Calculated properties

As5P3 (P1); HSE06+D3(BJ); theoretical bandgap 0.3 eV
CaO (P63/mmc); r2SCAN+SOC; theoretical bandgap 3.7 eV; vs lab value: CaO (rocksalt, Fm-3m): band gap = 6.9 eV
LiBiS2 (R-3m), +0.75% biaxial strain in the (0001) plane; HSE06; theoretical bandgap 2.0 eV
tetradymite-type Sb2SeTe2 (R-3m), +4.5% shear strain between [1-100] and [0001]; sX-LDA (remark: doubtful: the gap is so narrow that the bands may be crossed or inverted); theoretical bandgap 0.0 eV; vs lab value: unstrained Sb2SeTe2 (R-3m): band gap = 0.34 eV (296 K, optical transmission)
Rb2MnCl4Br2 (I4/mmm); MN15-L; theoretical bandgap 0.5 eV
LaLuO3 (R-3); HSE06; theoretical bandgap 5.4 eV; vs lab value: LaLuO3 (perovskite, Pnma): optical gap = 5.6 eV
ZrSSe (R-3m), at the lattice parameters of PtSSe; r2SCAN; theoretical bandgap 0.0 eV; vs lab value: ZrSSe (P-3m1): band gap = 1.46 eV (single crystal, n-type, approximate)
GaPOS3 (P1), uniaxial [001] strain of +1.2%; GW (G₀W₀@HSE06); theoretical bandgap 5.2 eV
YScZnNi (F-43m); SCAN; theoretical bandgap 0.0 eV
Sr2SeH2 (I4/mmm); HSE06; theoretical bandgap 3.1 eV
Nb2Cr3Mo (R-3m), biaxial ε∥ = -0.5%, (0001) plane; HSE06; theoretical bandgap 0.0 eV
TiMoGe2Si2 (Amm2); MS2; theoretical bandgap 0.0 eV